Computed values

* IPW, ultrathin sheet, +1.5% biaxial strain in its plane: r²SCAN E$_{strained}$ − E$_{unstrained}$ 3.732 meV atom⁻¹, mean in-plane 2D stress (positive = tensile) 1.327 N/m
* ordered WSe$_{1.75}$Te$_{0.25}$ (P3m1, #156): PET-MAD-S 1.6+D3(BJ) (machine-learned potential) mean atomic volume 21 Å3/atom
* Al$_{10}$CuW (R-3, #148): EAM (force field) compression modulus 89 GPa
* ordered In$_{0.5}$Al$_{0.5}$Sb (P-4m2, #115), +2.4% uniaxial strain along [001]: PBE+D4 CBM effective mass 0.03 m_e
* Cd$_{2}$MnRh (Fm-3m, #225): MACE-MPA-0 (machine-learned potential) formation enthalpy 0.0 eV/atom
* ordered PdTe$_{0.5}$Se$_{1.5}$ (P2$_{1}$, #4): MACE-MPA-0 (machine-learned potential) mean atomic volume 22 Å3/atom
* AgAuIn (F-43m, #216): RPBE mean atomic volume 24 Å3/atom
* ordered CdS$_{0.75}$Se$_{0.25}$ (Cm, #8), at 6 GPa: PBE distance from Se to its farthest first-shell neighbor 2.589 angstrom, relative change in volume ΔV/V$_{0}$ -9.027 %
* C$_{3}$Hf$_{2}$Zr (I4/mmm, #139), on the lattice of Hf2TaC3: r²SCAN calculated band gap E$_{g}$ 0.0 eV
* CuIn$_{5}$O$_{8}$ (F-43m, #216): PBE average DOS within approximately ±0.4 eV of the Fermi level 0.230 states/eV per atom
* AsLi$_{2}$O$_{6}$Ta (R3, #146), +2.4% biaxial strain in the (0001) plane, other dimensions held: PBE avg. NN distance r$_{NN}$ 1.927 angstrom, min. Ta–1NN distance 1.961 angstrom, distance from Ta to its farthest first-shell neighbor 2.054 angstrom
* ordered GaTe$_{0.25}$Se$_{0.375}$S$_{0.375}$ (P3m1, #156): r²SCAN+rVV10 (remark: doubtful: it includes the strain energy of another functional's geometry) formation enthalpy -0.6 eV/atom
* BiCoO3 (R3c), -1% biaxial strain in the (0001) plane: LDA E$_{strained}$ − E$_{unstrained}$ 2.434 meV atom⁻¹, mean in-plane normal stress in the tension-positive convention -3.573 GPa
* AuLiSnZn (F-43m, #216): r²SCAN mean atomic volume 17 Å3/atom
* C15 Ir$_{2}$La: MACE-MPA-0 (machine-learned potential) mean atomic volume 19 Å3/atom [experiment: volume 18.92 Å³/atom (diffraction)]
* NiPd$_{2}$Si$_{6}$ (I4/mmm, #139): PET-OMat-S (machine-learned potential) elastic modulus C$_{11}$ 159.6 GPa, elastic modulus C$_{12}$ 102.7 GPa, elastic modulus C$_{13}$ 120.3 GPa, elastic modulus C$_{33}$ 145.7 GPa, elastic modulus C$_{44}$ -3.68 GPa